Computed values

Q: What does MS2 give for TaP (Fm-3m)?
A: The DOS near EF (about ±0.2 eV) is 0.664 states/eV per atom and the average vF is 7.403 10⁵ m/s.

Q: What does r²SCAN give for L21-TiNi2Al?
A: The bulk modulus B is 181 GPa.

Q: What does MACE-MPA-0+D3(BJ) (machine-learned potential) give for ordered Mg0.5Zn0.5O (P3m1) (P3m1 ordering, 50% unlike pairs)?
A: The average volume per atom is 12.0 Å³/atom.

Q: What does PBEsol give for ordered ZnSe0.5Te0.5 (R3m) (ε_[0001] = -2%, uniaxial)?
A: The minimum optical phonon frequency ω_min at the Γ point (imaginary modes negative) is 42.92 1/cm.

Q: What does r2SCAN+rVV10 give for Y3TiO6 (P-62m)?
A: The total magnetic moment per atom is 0.09 μB/atom.

Q: What does PBE give for SrPbTi2O6 (I4mm) (remark: doubtful)?
A: The average electron effective mass is 0.73 m_e.

Q: What does PBE give for SnGe4Si (Imm2) (+1% biaxial strain in the (001) plane)?
A: The direction-averaged in-plane stress σip (positive for tension) is 1.003 GPa.

Task: estimate the r²SCAN result for KInSe2 (P-4m2).
Answer: computed minimum direct band gap 1.348 eV
When KInSe2 (C2/c) is measured, the band gap is 2.71 eV (film, UV/visible spectroscopy).